Calculated properties

Mg2Sn2SSe3 (Pmm2) by PBEsol (remark: doubtful) -> mean high-frequency relative permittivity 14.32, static refractive index n(0) averaged over directions 3.784
Rb2TeCl6 (I4/m) by r2SCAN+D3(BJ)-ATM -> mean high-frequency relative permittivity 3.162, static refractive index n(0) averaged over directions 1.778, double refraction (n_e − n_o) 0.000; vs measured: Rb2TeCl6 (Fm-3m): refractive index 1.867 (powder, at 589 nm, grain immersion in white light)
trigonal Mg₃Cd₂ZnTe₆ (P3m1) by PBEsol (remark: doubtful) -> mean high-frequency relative permittivity 7.041, mean phonon thermal conductivity κ_ph at a temperature of 300 K 3.752 W/m·K, κ_ph(300 K) perpendicular to the c axis 4.321 W/m·K, lattice thermal conductivity parallel to c (300 K) 2.615 W/m·K, isotopically pure lattice thermal conductivity κ_pure at 300 K, averaged over x, y and z 3.827 W/m·K, static refractive index n(0) averaged over directions 2.653
Cd3Zn2Te5 (I-4m2) by AK13 -> mean high-frequency relative permittivity 6.763, static refractive index n(0) averaged over directions 2.601
orthorhombic strontium orthogermanate (Fddd) by r2SCAN -> mean high-frequency relative permittivity 3.051, static refractive index n(0) averaged over directions 1.747
trigonal CsSnSbBr₆ (P312) by PBEsol -> mean high-frequency relative permittivity 3.801, static refractive index n(0) averaged over directions 1.950
tetragonal YGa₂AlN₄ (I-4), in the unit cell of ScGa₂AlN₄ by GAM -> mean high-frequency relative permittivity 5.705, static refractive index n(0) averaged over directions 2.388, double refraction (n_e − n_o) 0.028
orthorhombic Ca₃MgO₄ (Cmmm) by LDA -> mean high-frequency relative permittivity 3.790, static refractive index n(0) averaged over directions 1.947
Cs4Si2AsP3 (Cm) by r2SCAN+D4 -> mean high-frequency relative permittivity 5.200, static refractive index n(0) averaged over directions 2.280
monoclinic MgZn₂O₃ (Cc) by PBEsol -> mean high-frequency relative permittivity 4.191, static refractive index n(0) averaged over directions 2.047
monoclinic Ba₄Tl₃InSb₄ (Cm) by PBEsol (remark: doubtful) -> mean high-frequency relative permittivity 14.99, static refractive index n(0) averaged over directions 3.871
orthorhombic Ba₄SbBr₅ (Immm) by r2SCAN -> mean high-frequency relative permittivity 3.865, static refractive index n(0) averaged over directions 1.966
monoclinic ScYAl₂N₄ (P2/m) by PBEsol (remark: doubtful) -> mean high-frequency relative permittivity 8.248, mean phonon thermal conductivity κ_ph at a temperature of 300 K 9.799 W/m·K, isotopically pure lattice thermal conductivity κ_pure at 300 K, averaged over x, y and z 9.800 W/m·K, static refractive index n(0) averaged over directions 2.872
Y4Lu2WO12 (P-1) by PBEsol -> mean high-frequency relative permittivity 4.678, static refractive index n(0) averaged over directions 2.163
monoclinic Mg₄ZnS₂TeSe₂ (Cm) by r2SCAN -> mean high-frequency relative permittivity 4.626, static refractive index n(0) averaged over directions 2.151
TiPb2O6 (P-31m) by LDA (remark: doubtful) -> mean high-frequency relative permittivity 8.414, static refractive index n(0) averaged over directions 2.901